trigonal Nb₆Mg₃O₁₁ [No. 164], (10-10) slab by DFT-r2SCAN -> surface energy 1.76 J/m²
hexagonal AuKTe [No. 194] by DFT-HSE06 -> calculated band gap 0.00 eV
Ba3Bi2O8 [R-3m] by DFT-HSE06 -> calculated least direct gap 2.93 eV
trigonal Mo₃W₄Sb₄S₁₄ [No. 147] by DFT-r2SCAN -> formation energy -0.78 eV per atom
rhombohedral V₂BaTl₄O₈ [No. 166] by DFT-r2SCAN -> volume 18.9 Å³ per atom
rhombohedral Hf₅S₈ [No. 166], (0001) slab, slab: large by BEEF-vdW, on RPBE's structures -> adsorption energy of H by BEEF-vdW -1.01 eV
rhombohedral CuNdO₃ [No. 167] by r2SCAN+U (remark: 4f moments left out) -> largest atomic moment 0.81 μB, magnetisation 0.00 T, lead of parallel spins over the best other order -202 meV per magnetic atom
orthorhombic BiPd₂IrSbTe [No. 62], (0 1 3) slab by DFT-PBEsol -> work function 4.42 eV
cubic Al₁₇Pd₇Sc₆ [No. 225] by DFT-r2SCAN -> magnetic moment 0.00 μB per atom
rhombohedral Nb₂LiKO₄ [No. 166], (0001) slab by DFT-r2SCAN -> ionization energy 2.74 eV
tetragonal Pb₂Cu₅Hf₈ [No. 139] by DFT-r2SCAN -> bulk modulus 112 GPa
rhombohedral Au₄Ti₄C₃ [No. 166] by DFT-r2SCAN -> volume 13.7 Å³ per atom
rhombohedral Pd₇BaClF₁₅ [No. 146] by DFT-r2SCAN -> calculated band gap 0.70 eV
trigonal magnesium bismuthate [No. 150] by DFT-r2SCAN -> bulk modulus 122 GPa
cubic Pt₉Rh₃Mg₄ [No. 221] by DFT-r2SCAN -> calculated band gap 0.00 eV
Ca6Mg23 [Fm-3m] by DFT-r2SCAN -> magnetic moment 0.00 μB per atom
LiHgSn2P2 [P-3m1] by DFT-r2SCAN -> shear modulus 12 GPa, Young's modulus 33 GPa
monoclinic ReTi₄₇Ge₄₈ [No. 6] by DFT-r2SCAN -> formation energy -0.60 eV per atom
RuSbAs [P212121] by DFT-r2SCAN -> magnetic moment 0.00 μB per atom
K8Zn4Ge4O15(O2) [P21] by DFT-HSE06 -> calculated least direct gap 4.62 eV
monoclinic Ga₂Tl₂Ti₇B₈ [No. 6], no spin by DFT-r2SCAN -> formation energy -0.76 eV per atom
orthorhombic CaAlO₄B [No. 37] by DFT-r2SCAN -> magnetic moment 0.00 μB per atom
monoclinic iron(III) oxide [No. 12] by DFT-HSE06 -> largest atomic moment 3.97 μB, magnetisation 0.00 T, lead of parallel spins over the best other order -268.3 meV per magnetic atom; vs experimental value: Fe2O3 (R-3c): ordered moment = 4.22 μB (for Fe); Fe2O3 (γ (maghemite)): saturation magnetisation = 0.503 T (bulk)
rhombohedral perovskite mercury titanate [No. 161] by r2SCAN+rVV10 -> shear modulus 69 GPa, Young's modulus 182 GPa
tetragonal AlIn₂CuNi₁₁Te₂ [No. 107] by DFT-r2SCAN (remark: the magnetic order is undecided) -> magnetic moment 0.00 μB per atom
cubic Ru₂Ca₂O₇ [No. 227] by r2SCAN+U -> formation energy -1.90 eV per atom
tetragonal MnCaC [No. 123] by DFT-r2SCAN -> formation energy 0.08 eV per atom
NbCoSi [F-43m], (331) surface, no spin by DFT-r2SCAN (remark: may be polar) -> surface energy 2.86 J/m²
rhombohedral Cd₆Ag₈Pd₃Ba₂ [No. 166], (11-20) slab by DFT-r2SCAN -> surface energy 0.78 J/m²
rhombohedral calcium metagermanate [No. 148], (2-1-13) slab by DFT-r2SCAN -> surface energy 0.82 J/m²
triclinic SnIn₄Mg₂Na₈GeTeSe₄S₁₁ [No. 1] by r2SCANh -> magnetic moment 0.00 μB per atom
rhombohedral Ti₂MgO₃ [No. 166] by DFT-r2SCAN -> bulk modulus 223 GPa